First-principles data

Hf3ZrS8 (I-42m) by DFT (PBE) => electron effective mass 0.23 m_e
FeO (Fm-3m), -1% biaxial strain in the (001) plane by DFT (PBEsol) => magnetic moment per atom 2.00 Bohr magnetons per atom
Ir by SCAN => elastic stiffness c44 300.6 GPa, polycrystalline Poisson's ratio ν (Hill average) 0.227, longitudinal acoustic velocity (polycrystalline average) 5.716 km/s, transverse sound velocity v_t of the polycrystalline aggregate 3.396 km/s, Debye characteristic temperature from elastic data 469.1 K [measured: C44 256 GPa (single crystal, 300 K), Poisson's ratio 0.26 (fcc, 293 K), longitudinal speed of sound 5.38 km/s (298 K), transverse speed of sound 3050 m/s (fcc), Debye temperature 425 K (A1)]
YSc2InN4 (I-4m2), -3% uniaxial strain along [001] by DFT (LDA) => strain-induced change in total energy 11.82 meV/atom, σ_uniaxial (tensile > 0) -10.97 GPa
Bi2In2SeTe5, sheet by PW91 => calculated electronic band gap 0.61 eV
HfSi3C2Ge2 (P3m1) by PET-MAD-S 1.6 (machine-learned potential) (remark: without LO-TO splitting) => highest Γ-point phonon frequency 800 cm⁻¹
triclinic ordered Sn0.5Ge0.5Sb2S4 (P1, #1) by DFT (PBE) => heat of formation -0.23 eV/atom
TiN by DFT (PBE) (remark: without LO-TO splitting) => highest Γ-point phonon frequency 506 cm⁻¹
LaAl6 (Pm-3m) by rSCAN => average volume per atom 31.4 Å³/atom
CsCl-type LiHg (Pm-3m, #221), uniaxially strained by +0.75% along [110] by DFT (PBEsol) => average volume per atom 17.6 Å³/atom [measured: unstrained LiHg (Pm-3m): volume 17.76 Å³/atom (diffraction)]
rhombohedral RbYS2 (R-3m, #166) by GW (G0W0@PBE) => calculated minimum direct band gap 4.472 eV
hexagonal Ti4ZnSnC2 (P-6m2, #187) by DFT (PBEsol) => average volume per atom 14.0 Å³/atom
monoclinic MnI2 (C2/m, #12) by DFT (LDA) => maximum atom-resolved spin moment 4.348 μB, reciprocal of the direction-averaged inverse hole effective mass 0.621 m_e [measured: MnI2 (CdI2 type, P-3m1): ordered moment 4.6 μB (for Mn, helimagnetic phase)]
In2Ga3AlN6 (P3m1) by DFT (PBEsol) => electron effective mass 0.12 m_e
hexagonal ordered W0.5Mo0.5SSe (P-6m2, #187), -1.5% biaxial strain parallel to (0001) by PBE+D3(BJ) => out-of-plane strain normal to (0001) 0.546 %
HfReSi (P-62m) by DFT (PBEsol) => average volume per atom 15.5 Å³/atom
AuCu3-type YIn3 (Pm-3m) by PW91 => average volume per atom 25.2 Å³/atom [measured: volume 24.33 Å³/atom (diffraction)]
cubic LiMnAu2 (Fm-3m, #225), under an applied pressure of 2 GPa by DFT (PBE) => density of states within about 0.2 eV of the Fermi energy 0.445 states/eV per atom, mean Fermi velocity ⟨v_F⟩ 7.932 10⁵ m/s, spin polarization near the Fermi level -36.43 %, maximum atom-resolved spin moment 4.235 μB
rhombohedral InF3 (R-3c, #167), relaxed from the R32 structure by PET-MAD-S 1.6 (machine-learned potential) => structural energy difference relative to the R-3c form 0.00 meV/atom
tetragonal SnCuO2 (P4mm, #99) by rVV10 => B_0 41 GPa
monoclinic IrPt2NiSi4 (Pm, #6) by DFT (PBEsol) => smallest first-neighbour distance of nickel 2.352 Å, maximum distance from Ni to its first-shell neighbors 2.875 Å
monoclinic ordered PbS0.5Se0.5 (P2/m, #10), +2% biaxial strain parallel to (010) by DFT (PBEsol) (remark: without LO-TO splitting) => highest Γ-point phonon frequency 206 cm⁻¹
tetragonal CaPd2As2 (I4/mmm, #139) by DFT (r2SCAN) => density 7.054 g/cm^3, average nearest-neighbor distance ⟨d_NN⟩ 2.650 Å, a-axis lattice constant 4.302 Å, lattice parameter c 10.24 Å, average distance from the Ca site to its 18 nearest neighbors 3.377 Å [measured: a = 4.299, c = 10.102 Å]
tetragonal GeSc2Se2Te2 (I-4m2, #119) by DFT (PBE) => heat of formation -0.97 eV/atom
monoclinic ordered TiSi0.5Ge1.5 (Cm, #8), in the Sn2SiGe3 lattice by SCAN => density of states within about 0.2 eV of the Fermi energy 0.912 states/eV per atom
C14 W2Ni3Si by SevenNet-l3i5 (machine-learned potential) => average volume per atom 12.3 Å³/atom
L12 TiRh3 by DFT (PBE) => average volume per atom 14.3 Å³/atom [measured: volume 13.96 Å³/atom (diffraction)]
tistarite (Ti2O3), uniaxially strained by +0.5% along [11-20] by DFT (PBE) => strain-induced change in total energy 0.149 meV/atom, σ_uniaxial (tensile > 0) 1.089 GPa
trigonal ordered Na0.5Li0.5S (P3m1, #156), +1% biaxial strain parallel to (0001) by DFT (PBEsol) => average volume per atom 19.3 Å³/atom
TaRuN (P4/nmm) by r²SCAN+rVV10 => average volume per atom 11.9 Å³/atom
trigonal SbBN2 (P3m1, #156) by PET-OMAD-S (machine-learned potential) => heat of formation 0.28 eV/atom
hexagonal ordered Zr0.5Ti0.5N (P-6m2, #187) by PET-OMAD-S (machine-learned potential) => min. optical phonon freq. at Γ (imag. as negative) 200.3 cm⁻¹